Simulation summary

1. ordered Cd$_{0.5}$Hg$_{0.5}$S (space group P-4m2, No. 115), -2.25% (001) biaxial strain, out-of-plane dimension fixed: DFT-PBEsol elastic strain energy 11.35 meV/atom, mean in-plane stress σ$_{∥}$ (positive = tensile) -3.196 GPa
2. ordered In$_{0.5}$Al$_{0.5}$N (space group P-6m2, No. 187): DFT (r2SCAN) volume 12.6 Å^3/atom
3. Co-Ag-Cu compound CoAg$_{2}$Cu (space group R3m, No. 160): DFT-PBEsol (remark: doubtful: it includes the strain energy of another functional's geometry) formation energy from the elements 0.28 eV/atom
4. C40 chromium disilicide: DFT (LDA) volume 11.4 Å^3/atom; vs measured: volume = 12.02 Å³/atom (diffraction)
5. ordered Sc$_{0.6}$In$_{0.4}$N (space group R-3m, No. 166), (0001) biaxial strain, ε = +0.75%: DFT-PBE lowest zone-center optical phonon frequency (negative if imaginary) 78.38 cm^-1
6. β-germanium nitride (space group P6$_{3}$/m, No. 176), starting from the P63 structure: DFT-PBEsol relative total energy (P31c phase taken as zero) 2.03 meV/atom
7. V2Mn3CoGa2 (space group R3m): DFT-PBEsol volume 11.6 Å^3/atom
8. yttrium gallium nitride YGaN$_{2}$ (space group R-3m, No. 166): PBE0@PBE calculated E$_{g}$ 3.36 eV
9. α-HFeO$_{2}$: WC largest atomic spin magnetic moment 3.615 μ_B; vs measured: ordered moment = 3.64 μB (for Fe, at 65 K, by neutron diffraction, on a powder)
10. W-Pd compound WPd (space group P4/mmm, No. 123): DFT-PBE formation energy from the elements 0.11 eV/atom
11. scandium indium oxide Sc$_{3}$InO$_{6}$ (space group R3, No. 146), ε_[0001] = -3.6%, uniaxial: DFT-PBE average lateral strain 0.911 %
12. platinum cobalt silicide PtCoSi$_{2}$ (space group Pmn2$_{1}$, No. 31): PET-OMat-S (machine-learned potential) volume 13.6 Å^3/atom
13. yttrium scandium indium nitride YSc$_{2}$InN$_{4}$ (space group Cm, No. 8): DFT-PBEsol minimum first-shell distance around Sc 2.213 Å, distance from Sc to its farthest first-shell neighbor 2.371 Å
14. copper iron vanadium oxide CuFeV$_{4}$O$_{12}$ (space group P-1, No. 2), ε_[100] = -1%, uniaxial: DFT (LDA) distance from O to its farthest first-shell neighbor 2.007 Å, average lateral strain -0.698 %
15. NaYC$_{2}$O$_{6}$ (space group C2, No. 5), ε_[100] = +1.6%, uniaxial: DFT-PBE (remark: doubtful) conduction-band effective mass 2.16 m_e
16. Gd-Ir-Sn compound Gd$_{4}$IrSn (space group F-43m, No. 216): PBE+U formation energy from the elements -0.58 eV/atom
17. tin dioxide (space group P4$_{2}$/nmc, No. 137): vdW-DF-cx (remark: doubtful: the cell is unstable against strain in DFT) bulk modulus K 176 GPa; vs measured: SnO2 (P42/mnm): bulk modulus = 205 GPa
18. ordered AlTa$_{0.5}$Nb$_{0.5}$O$_{4}$ (space group Cm, No. 8), (001) biaxial strain, ε = +3.6%: DFT-PBEsol volume 12.4 Å^3/atom
19. indium aluminum nitride InAl$_{5}$N$_{6}$ (space group Cm, No. 8), (100) biaxial strain, ε = +2.4%: DFT (r2SCAN) elastic strain energy 14.17 meV/atom, mean in-plane stress σ$_{∥}$ (positive = tensile) 8.453 GPa
20. In$_{2}$AlP$_{2}$Sb (space group I-4m2, No. 119): GW (G0W0@PBE) calculated smallest direct gap 0.772 eV
21. ordered Sn$_{0.5}$Si$_{0.25}$Ge$_{0.25}$S$_{2}$ (space group Pmmm, No. 47): DFT (r2SCAN) formation energy from the elements -0.21 eV/atom
22. MgTi (space group R-3m): DFT (r2SCAN) volume 19.0 Å^3/atom
23. Sn2SSe3 (space group P-3m1), P-3m1 order with 25% unlike pairs: PET-OMat-S (machine-learned potential) (remark: doubtful: it includes the strain energy of another functional's geometry) total-energy difference E − E(ordered P3m1) -0.275 meV/atom
24. ordered WS$_{0.75}$Se$_{1.25}$ (space group Cm, No. 8), Cm atomic arrangement with 40% mixed pairs: r²SCAN+rVV10 (remark: doubtful: it includes the strain energy of another functional's geometry) formation energy from the elements -0.74 eV/atom